DFT results

Crystal	Space group	Method	Atomic volume [Å³ per atom]	measured
ThPtSn	Pnma	r²SCAN	23.4	-
Mn$_{4}$Se$_{3}$S	R$\bar{3}$m	r²SCAN+rVV10	18.9	-
LiMg$_{8}$Ag$_{7}$Sb$_{8}$	I$\bar{4}$m2	LAK	23.7	-
KSb$_{3}$Te$_{2}$	P$\bar{3}$m1	r²SCAN	33.7	-
ZrSnS$_{3}$	Pnma	HSE06+D3	22.5	volume 23.63 Å³/atom (295 K, diffraction)
Ba$_{2}$PdO$_{2}$Cl$_{2}$	I4/mmm	r²SCAN	20.8	-
Sc$_{2}$Zr$_{3}$Si$_{3}$	P6$_{3}$/mcm	r²SCAN	19.1	-
Ca2PtH4	I4/mmm	r²SCAN	12.1	-
cubic perovskite caesium tin iodide	-	r²SCAN+rVV10	46.6	CsSnI3 (Pnma): volume 43.59 Å³/atom (300 K, diffraction)
ThCuSn	P-6m2	GGA-PBEsol	23.0	-
Ta$_{2}$O$_{4}$ICl	Amm2	r²SCAN	18.0	-
TlScO$_{2}$	R$\bar{3}$m	r²SCAN	14.6	-